DFT results

cubic strontium titanium trioxide ((111)-plane biaxial strain: -1%) was studied in DFT-LDA, where its volume per atom equals 11.3 Å³ per atom. When unstrained SrTiO3 (Pm-3m) is measured, the volume is 11.91 Å³/atom (diffraction).
Within PET-OMat-S (machine-learned potential), HfNiSi4Ti2 [Pm] (uniaxial strain ∥ [001]: -1%) is found to have a volume per atom of 14.8 Å³ per atom.
MgS6Se2Zn7 [P3m1] ((0001)-plane biaxial strain: +1.5%) was studied in r2SCAN meta-GGA, where its volume per atom equals 21.1 Å³ per atom.
CoHfIrSi2 [Cmme] was studied in r2SCAN meta-GGA, where its volume per atom equals 14.3 Å³ per atom.
Within PET-OMat-S (machine-learned potential), GdGa [Cmcm] (+0.5% biaxial strain in the (001) plane) is found to have a volume per atom of 24.9 Å³ per atom.
ordered Sc0.75Ga0.25N [Pmmm] was studied in DFT (PBE), where its volume per atom equals 11.2 Å³ per atom.
Within bond-order (force field), hexagonal cadmium(II) telluride (relaxed from Cmc2_1) is found to have a volume per atom of 34.1 Å³ per atom. In experiments on CdTe (F-43m), the volume is 34.01 Å³/atom (diffraction).
Within DFT (PBEsol), ordered Mg0.5Cd0.5C6 [P6/mmm] (at 10 GPa) is found to have a volume per atom of 9.9 Å³ per atom.
Within r2SCAN+D3(BJ), MoSTe [R3m] is found to have a volume per atom of 21.2 Å³ per atom.
Within DFT (PBE), AgNb [R-3m] is found to have a volume per atom of 17.9 Å³ per atom.
Eu6Hf3S16Zr2 [I4/mmm] was studied in PBE+U, where its volume per atom equals 25.0 Å³ per atom.
NbS4Te4W3 [Pm] ((010)-plane biaxial strain: -2.4%) was studied in PBE+D3(BJ), where its volume per atom equals 20.8 Å³ per atom.